Computed values

At the evGW0@r2SCAN level, AlBN2 [R3m] (+1.5% [1-100]/[0001] shear strain) shows a theoretical E_gap of 4.3 eV.

At the r²SCAN level, Nb6InSn [Pm-3] (+2% [001] uniaxial strain) shows a ρ of 8.742 g/cc, a ⟨d_NN⟩ of 2.690 Å, a min. Sn–1NN distance of 2.955 Å, a d_max from Sn to its first coordination shell of 2.987 Å and a mean transverse strain ε_trans of -0.707 %.

At the r²SCAN level, In2TaAsO8 [Cmmm] shows a theoretical E_gap of 1.6 eV.

At the r²SCAN level, ilmenite-type NaNbO3 [R-3] (-1% biaxial strain in the (0001) plane) shows a frequency of the lowest Γ-point optical mode (negative values denote imaginary frequencies) of 165.2 cm^-1, an average high-frequency dielectric constant of 3.742, an isotropically averaged refractive index n(λ → ∞) of 1.934 and a refractive index difference n_e − n_o of -0.380.

At the PET-MAD-S 1.6 (machine-learned potential) level, TiSi [P4/mmm] (in the TiAl lattice) (remark: without LO-TO splitting) shows a top zone-centre optical mode of 242 cm^-1.

According to r²SCAN, Li2MgCl2Br2 [Cmmm] has a ΔH_f of -2.0 eV atom⁻¹.

According to r2SCAN+rVV10, B3P2N [Cmcm] has a ρ of 2.208 g/cc, a ⟨d_NN⟩ of 1.590 Å, an a-axis lattice constant of 8.937 Å, a b lattice parameter of 5.151 Å, a lattice constant c of 7.083 Å and a mean N–neighbor distance (3 nearest neighbors) of 1.455 Å.

According to GGA-PBEsol, LaCuGa2 [R-3m] has a c13 of 50.45 GPa, a c33 of 117.0 GPa, a c44 of 53.15 GPa, a ν_H of 0.264, an isotropic aggregate V_P of 4.490 km s⁻¹ and a polycrystalline transverse sound velocity of 2.542 km s⁻¹.

Experiment gives ZnO (P63mc) a volume of 11.90 Å³/atom (293 K, diffraction). According to SCAN+rVV10, ZnO [R3m] has a volume of 12 A^3/atom.

At the r2SCAN+SOC level, Ti3WCu2 [P4/mmm] shows an electronic DOS in a window of about ±0.2 eV centered on the Fermi energy of 1.173 states/eV per atom.

According to DD-RSH-CAM+SOC, CsBeAs [C2/m] has a theoretical E_gap of 2.6 eV.

According to PET-OMat-S (machine-learned potential), TiAlH6 [R-3] (remark: doubtful: it relaxed to a cell whose proportions differ from the given one's by over 8%) has a ΔH_f of 0.1 eV atom⁻¹.

At the DFT-LDA level, ordered Ba0.8Sr0.2Te [R-3m] shows a theoretical E_gap of 2.0 eV.

At the r2SCAN+D3(BJ)+SOC level, Ti3Al [Pmmn] shows an electronic DOS in a window of about ±0.2 eV centered on the Fermi energy of 0.808 states/eV per atom.

At the GGA-PBEsol level, ordered Cs1.5Rb0.5CuP [Pm] (-3.6% biaxial (100) strain at constant perpendicular cell length) shows a frequency of the lowest Γ-point optical mode (negative values denote imaginary frequencies) of 47.15 cm^-1.

At the PET-OMat-S (machine-learned potential) level, CaYPt4In2 [P-6m2] shows a c44 of 31.28 GPa, a ν_H of 0.345, an isotropic aggregate V_P of 3.493 km s⁻¹, a polycrystalline transverse sound velocity of 1.700 km s⁻¹ and a θ_D from the mean sound velocity of 206.6 K.

At the DFT-LDA level, NaLi2S9 [Imm2] shows an electronic DOS in a window of about ±0.4 eV centered on the Fermi energy of 0.242 states/eV per atom.

According to r2SCAN+rVV10, Ag5InO4 [P2/m] has an electronic DOS in a window of about ±0.2 eV centered on the Fermi energy of 0.376 states/eV per atom.

According to r²SCAN, Al3GaS3Se3 [R3] has a CBM effective mass of 0.60 mₑ.

According to r²SCAN, BaY2O3 [C2/m] has a ΔH_f of -3.0 eV atom⁻¹.

According to r²SCAN, YLiS2 [P2/m] has a CBM effective mass of 0.74 mₑ.

According to r²SCAN, ordered PtSi0.75Ge0.25 [Pm] (-3% [001] uniaxial strain) has an a-axis lattice constant of 5.700 Å, a b lattice parameter of 3.682 Å, a lattice constant c of 5.828 Å, a ρ of 12.72 g/cc, a ⟨d_NN⟩ of 2.420 Å and a min. Pt–1NN distance of 2.398 Å.

At the r²SCAN level, In4Sn [C2/m] shows an electronic DOS in a window of about ±0.4 eV centered on the Fermi energy of 0.446 states/eV per atom.

At the HSE06+BSE level, double perovskite Sr2AlTaO6 [Fm-3m] shows a binding energy E_bind of the lowest momentum-direct exciton of 0.748 eV and a BSE refractive index at 589 nm of 2.135.